DFT results

W2AuAl5 (P4/mmm), +1.5% biaxial strain in the (001) plane, other dimensions held | PBE | mean distance to the nearest neighbour 2.795 Å | shortest distance from Au to its first shell of neighbours 2.795 Å | longest distance from Au to its first shell of neighbours 2.833 Å
SnB2CrO6 (P-1) | PBE+U | formation energy -2.40 eV/atom
PtPdNi2 (I-4m2) | EAM (force field) | bulk modulus 203 GPa
rubidium lithium fluoride (RbLiF2) (C2/c), +1% uniaxial strain along [100] | HSE06@PBE | calculated smallest direct gap 8.625 eV
trigonal selenium (P3_221), -1.6% biaxial strain in the (10-10) plane | PET-OMat-S+D3(BJ) (machine-learned potential) (remark: without LO-TO splitting) | highest zone-center phonon frequency 211 cm-1; vs experiment: unstrained Se (trigonal, P3121): highest zone-centre phonon = 233 cm⁻¹ (vibrational spectroscopy)
calcium stannate (R-3), at 9 GPa | HSE06@PBE | calculated band gap 5.08 eV; vs experiment: CaSnO3 (R-3) at ambient pressure: band gap = 4.4 eV (powder, optical absorption)
GeSi3 (P-4m2) | GW (G0W0 from PBE) | calculated band gap 0.87 eV
zinc-blende beryllium sulfide, -3% uniaxial strain along [001], other dimensions held | r2SCAN | lowest optical phonon at the zone centre (negative if imaginary) 588.2 cm⁻¹ | mean electronic relative permittivity 4.994 | long-wavelength refractive index (mean over directions) 2.235 | birefringence (extraordinary less ordinary index) -0.019
HfZrGe2O8 (P-4m2) | PBE | mean electron effective mass 0.25 m_e
intermetallic LaFe3Ni2Ga (P6_3/mmc) | PBE | formation energy -0.16 eV/atom
Si5GeN8 (Pm) | GFN1-xTB (tight binding) | mean electron effective mass 0.88 m_e
barium zirconium tin oxide (Ba4ZrSn3O12) (Im-3m) | rigid-ion Morse (force field) | lowest optical phonon at the zone centre (negative if imaginary) 99.64 cm⁻¹
Pb2ZrTiO6 (Pmm2), -0.5% biaxial strain in the (001) plane | PBE | volume 14.5 Å³/atom
lithium copper cobalt fluoride (LiCu2CoF7) (C2/c) | PBE+U | lattice constant a 11.68 Å | lattice constant b 7.468 Å | lattice constant c 7.079 Å | β of the conventional cell 120.0 °
intermetallic RhCoAl2 (P4/mmm) | MACE-MPA-0 (machine-learned potential) | lowest optical phonon at the zone centre (negative if imaginary) 143.9 cm⁻¹
fluorite-type nickel disilicide, -2% uniaxial strain along [001] | PET-OMAD-S (machine-learned potential) | energy relative to the unstrained cell 2.049 meV/atom | uniaxial stress, positive in tension -2.539 GPa